Computed values

[SCAN] rhombohedral ordered In₀.₅Ga₀.₅Se (space group R3m): theoretical widest DOS gap near the Fermi level E_F = 0.735 eV, theoretical E_LUMO − E_HOMO = 0.735 eV
[DFT-PBEsol] KBe2BO3F2 (space group R32), neutral F vacancy, 36-atom cell: theoretical widest DOS gap near the Fermi level E_F = 4.661 eV, theoretical E_LUMO − E_HOMO = 0.630 eV [lab value: undoped KBe2BO3F2 (R32): optical gap 8.43 eV (UV absorption edge)]
[DFT-PBEsol] MnV2O6 (space group C2/m), neutral O interstitial, 27-atom cell: theoretical widest DOS gap near the Fermi level E_F = 0.510 eV, theoretical E_LUMO − E_HOMO = 0.510 eV [lab value: undoped MnV2O6 (C2/m): band gap 1.31 eV (powder, diffuse reflectance)]
[WC] orthorhombic lead aluminate (space group Ama2), substitutional Ga on the Al site (Ga_{Al}), site fraction 1/12: theoretical widest DOS gap near the Fermi level E_F = 3.913 eV, theoretical E_LUMO − E_HOMO = 3.913 eV
[HSE06@PBE] tetragonal zirconia: theoretical widest DOS gap near the Fermi level E_F = 6.114 eV, theoretical E_LUMO − E_HOMO = 6.114 eV [lab value: band gap 5.8 eV (tetragonal)]
[DFT-PBE] tetragonal germanium disulfide (space group I4̄2d), neutral S-on-Ge antisite defect (S_{Ge}), 24 atoms per supercell: theoretical widest DOS gap near the Fermi level E_F = 0.943 eV, theoretical E_LUMO − E_HOMO = 0.943 eV [lab value: undoped GeS2 (amorphous): optical gap 3.07 eV]
[DFT-HSE06] Na3AuS2 (space group R-3c): theoretical widest DOS gap near the Fermi level E_F = 3.541 eV, theoretical E_LUMO − E_HOMO = 3.541 eV
[PBE+D3] triclinic AlAs₃GaIn (space group P1), neutral Al-on-Ga antisite defect (Al_{Ga}) (site 2 of 2), 24 atoms per supercell: theoretical widest DOS gap near the Fermi level E_F = 0.278 eV, theoretical E_LUMO − E_HOMO = 0.278 eV
[DFT-r2SCAN] rhombohedral ordered Cd₀.₅Zn₀.₅O (space group R3m), neutral vacancy on the O sublattice (V_{O}) (next to 1 Cd and 3 Zn), 28 atoms per supercell: theoretical widest DOS gap near the Fermi level E_F = 1.145 eV, theoretical E_LUMO − E_HOMO = 1.145 eV
[PBE+D3(BJ)] Ga4TeSe3 (space group P3m1): theoretical widest DOS gap near the Fermi level E_F = 0.505 eV, theoretical E_LUMO − E_HOMO = 0.505 eV
[HSE03] 3C-silicon carbide (space group F4̄3m), substitutional Ga on the Si site (Ga_{Si}), site fraction 1/27: theoretical widest DOS gap near the Fermi level E_F = 1.879 eV, theoretical E_LUMO − E_HOMO = 0.000 eV [lab value: undoped SiC (β, sphalerite, F-43m): band gap 2.3 eV (298 K)]
[r2SCAN0] monoclinic Pb₃S₅SeSn₃ (space group Cm) (remark: doubtful): theoretical widest DOS gap near the Fermi level E_F = 0.741 eV, theoretical E_LUMO − E_HOMO = 0.741 eV
[HSE06@PBE] rhombohedral yttrium oxide (space group R3̄c), neutral vacancy on the O sublattice (V_{O}), 30 atoms per supercell: theoretical widest DOS gap near the Fermi level E_F = 3.661 eV, theoretical E_LUMO − E_HOMO = 2.041 eV [lab value: undoped Y2O3 (Ia-3): band gap 5.7 eV]
[PBE0@PBE] trigonal ordered GaTe₀.₂₅Se₀.₆₂₅S₀.₁₂₅ (space group P3m1): theoretical widest DOS gap near the Fermi level E_F = 1.683 eV, theoretical E_LUMO − E_HOMO = 1.683 eV
[DFT-PBEsol] beta-Ga2O3 (space group C2/m), neutral Ga vacancy (4-fold site), 30-atom cell: theoretical widest DOS gap near the Fermi level E_F = 2.033 eV, theoretical E_LUMO − E_HOMO = 0.025 eV [lab value: undoped Ga2O3 (C2/m): band gap 4.8 eV]
[PBE+D3(BJ)] CdHgBr4 (space group P-4m2), S substituting for Br (next to 2 Hg), under +0.75% of biaxial strain in the (001) plane, 1 in 16: theoretical widest DOS gap near the Fermi level E_F = 1.283 eV, theoretical E_LUMO − E_HOMO = 0.172 eV
[DFT-PBE] α-GeTe (space group R3m), Sb substituting for Te, under +1.6% of biaxial strain in the (0001) plane, 1 in 16: theoretical widest DOS gap near the Fermi level E_F = 0.621 eV, theoretical E_LUMO − E_HOMO = 0.000 eV [lab value: undoped GeTe (R3m): optical gap 0.5 eV]
[HSEsol] trigonal ordered In₀.₂₅Ga₀.₇₅Se₀.₅S₀.₅ (space group P3m1): theoretical widest DOS gap near the Fermi level E_F = 1.651 eV, theoretical E_LUMO − E_HOMO = 1.651 eV
[PBEsol+D3(BJ)] orthorhombic ordered Sn₀.₇₅Ge₀.₂₅O₂ (space group Pmmm): theoretical widest DOS gap near the Fermi level E_F = 0.794 eV, theoretical E_LUMO − E_HOMO = 0.794 eV
[B3LYP] trigonal Al₂As₃Ga (space group P3m1): theoretical widest DOS gap near the Fermi level E_F = 2.347 eV, theoretical E_LUMO − E_HOMO = 2.347 eV
[r2SCAN+D3(BJ)-ATM] In3GaSe2S2 (space group P3m1), neutral Se vacancy (site 2 of 2), under +1.5% of biaxial strain in the (0001) plane, 32-atom cell: theoretical widest DOS gap near the Fermi level E_F = 0.597 eV, theoretical E_LUMO − E_HOMO = 0.597 eV
[PBE+D3(BJ)] monoclinic ordered GaAs₀.₈Sb₀.₂ (space group Cm), neutral As-on-Ga antisite defect (As_{Ga}) (site 5 of 5), 30 atoms per supercell: theoretical widest DOS gap near the Fermi level E_F = 0.425 eV, theoretical E_LUMO − E_HOMO = 0.425 eV
[DFT-r2SCAN] monoclinic ordered LuTa₀.₅Nb₀.₅O₄ (space group P2), neutral vacancy on the Lu sublattice (V_{Lu}) (site 2 of 2), 24 atoms per supercell: theoretical widest DOS gap near the Fermi level E_F = 2.610 eV, theoretical E_LUMO − E_HOMO = 0.516 eV
[DFT-r2SCAN] orthorhombic ordered YSc₂.₅In₀.₅N₄ (space group C222), substitutional Mg on the Sc site (Mg_{Sc}) (site 4 of 4), site fraction 1/10: theoretical widest DOS gap near the Fermi level E_F = 1.048 eV, theoretical E_LUMO − E_HOMO = 0.000 eV
[DFT-r2SCAN] SnSi4C5 (space group P3m1): theoretical widest DOS gap near the Fermi level E_F = 1.270 eV, theoretical E_LUMO − E_HOMO = 1.270 eV
[r2SCAN+rVV10] BN (space group P-6m2), neutral B interstitial, 36-atom cell: theoretical widest DOS gap near the Fermi level E_F = 1.146 eV, theoretical E_LUMO − E_HOMO = 1.146 eV [lab value: undoped BN (P-6m2): optical gap 6.04 eV (deep-UV cryogenic micro-photoluminescence of the exciton)]
[PBE0@PBE] orthorhombic ordered Ge₀.₂₅Si₀.₇₅O₂ (space group Cmmm), neutral Ge-on-Si antisite defect (Ge_{Si}) (site 1 of 2), 24 atoms per supercell: theoretical widest DOS gap near the Fermi level E_F = 6.178 eV, theoretical E_LUMO − E_HOMO = 6.178 eV
[HSE06@PBE] monoclinic GeN₄Si₂ (space group Pm): theoretical widest DOS gap near the Fermi level E_F = 5.213 eV, theoretical E_LUMO − E_HOMO = 5.213 eV
[DFT (LDA)] trigonal Bi₄GeTe₇ (space group P3̄m1), substitutional As on the Te site (As_{Te}) (site 2 of 4), dopant: As, 4.76%: theoretical widest DOS gap near the Fermi level E_F = 0.320 eV, theoretical E_LUMO − E_HOMO = 0.000 eV [lab value: undoped Bi4GeTe7 (P-3m1): band gap 0.21 eV (electrical resistivity)]
[DFT (LDA)] monoclinic AlB₂Sb₃ (space group Cm): theoretical widest DOS gap near the Fermi level E_F = 0.281 eV, theoretical E_LUMO − E_HOMO = 0.281 eV
[PBE0@PBE] Cd8Se5Te3 (space group Cm), S substituting for Se (site 1 of 5), 1 in 10: theoretical widest DOS gap near the Fermi level E_F = 1.644 eV, theoretical E_LUMO − E_HOMO = 1.644 eV
[DFT-PBE] monoclinic GeIn₂O₇Si (space group Cm), neutral interstitial O (Oᵢ), 33 atoms per supercell: theoretical widest DOS gap near the Fermi level E_F = 2.067 eV, theoretical E_LUMO − E_HOMO = 2.067 eV